Calculated properties

At the HSE level, HfTi3CN2 (space group P1) (-1.6% uniaxial strain along [100]) shows a density of states within about 0.4 eV of the Fermi energy of 0.247 states/eV per atom, an energy relative to the unstrained structure of 3.205 meV/atom and a tension-positive uniaxial stress of -5.640 GPa.
According to HSE, monoclinic Mg6Te5Se (space group C2/m) has an atomic volume of 25.1 Å^3/atom.
At the GGA-PBEsol level, Ba2IrCuAl4 (space group Amm2) (-1.2% biaxial strain in the (100) plane) shows an atomic volume of 22.7 Å^3/atom.
At the HSE level, tetragonal CrMn2Se4 (space group P-42m) (remark: doubtful) shows a theoretical energy gap of 0.77 eV.
According to vdW-DF-C09, orthorhombic Cr2Zr2CN3 (space group Imm2) (NM calculation) (remark: doubtful: it includes the strain energy of another functional's geometry) has an energy difference ΔE relative to the ferromagnetically initialised solution of 7.64 meV per Cr atom.
As measured, Ni0.5Pt0.5 (alloy, Fm-3m) has a saturation moment per atom of 0.22 μB (average moment per atom). According to LDA, rhombohedral NiPt (space group R-3m) has a net magnetization of 0.46 μB/atom.
According to PET-MAD-S 1.6 (machine-learned potential), trigonal WAlInO6 (space group P-31c) has an elastic stiffness constant C44 of 71.86 GPa, a polycrystalline Poisson's ratio ν (Hill average) of 0.297, a polycrystalline longitudinal elastic wave velocity vl of 6.445 km/s, a transverse sound velocity vt of the polycrystalline aggregate of 3.462 km/s and a Debye temperature from elastic constants of 517.9 K.
At the GGA-PBEsol level, BaGe7P12 (space group R-3) (+2% biaxial strain in the (0001) plane, other dimensions held) shows a theoretical direct band gap of 1.094 eV.
At the r²SCAN level, Ruddlesden-Popper Ba2SnO4 (space group I4/mmm) (+2% uniaxial strain along [110]) (remark: doubtful) shows a mh* (harmonic average over directions) of 1.933 m₀.
According to LDA, monoclinic In5AgAuNi5 (space group Cm) has a density of states within about 0.4 eV of the Fermi energy of 0.494 states/eV per atom.
At the r²SCAN level, cubic PbAgLa2 (space group Fm-3m) shows a bulk modulus B of 53 GPa.
At the HSE level, tetragonal Ru5AgCo4 (space group P4/mmm) (remark: doubtful) shows a net magnetization of 1.70 μB/atom.
At the LDA level, Ni2Zn (space group Immm) shows a density of states within about 0.2 eV of the Fermi energy of 1.118 states/eV per atom and an avg. Fermi velocity vF of 2.595 10⁵ m/s.
At the SevenNet-0 (machine-learned potential) level, monoclinic AgLa4S7 (space group C2/m) shows a lowest optical-branch frequency at the BZ center (negative for an imaginary mode) of 28.96 cm^-1.
At the GGA-PBEsol level, orthorhombic CuLiPt2Mn4 (space group C222) shows a net magnetization of 0.03 μB/atom.
At the r²SCAN level, Bi2Si3O9 (space group P63/m) (at 8 GPa) shows a (V − V0)/V0 of -8.956 %.
Experiment gives NiO (Fm-3m) a highest zone-centre phonon of 399 cm⁻¹ (at room temperature, by infrared reflectivity, on a single crystal). According to r²SCAN, NiO (space group Fm-3m) (+1.6% biaxial strain in the (001) plane, other dimensions held) (remark: not the ground state; without LO-TO splitting) has a maximum zone-center phonon frequency (no LO-TO splitting) of 283 cm^-1.
At the HSE level, AuAg4 (space group I4/m) shows an atomic volume of 17.7 Å^3/atom.
At the SevenNet-l3i5 (machine-learned potential) level, tetragonal UGeO4 (space group I4_1/amd) shows an enthalpy of formation of -2.41 eV atom⁻¹.
According to HSE06+D3(BJ), triclinic C4H4GaI3N2 (space group P-1) ((010) biaxial strain, ε = -2.4%) has a theoretical direct band gap of 3.277 eV.
According to HSE, rhombohedral InMoMg2O6 (space group R3) ((0001) biaxial strain, ε = +2%) has a theoretical energy gap of 0.00 eV.
At the GAM level, tetragonal Pd8Pt4Zr3Hf (space group I4/mmm) shows an enthalpy of formation of -0.77 eV atom⁻¹.
According to SevenNet-l3i5 (machine-learned potential), Ta8Mo (space group I4/mmm) has an enthalpy of formation of -0.03 eV atom⁻¹.
At the HSE level, orthorhombic strontium hafnium sulfide (space group Cmcm) shows a theoretical direct band gap of 1.784 eV.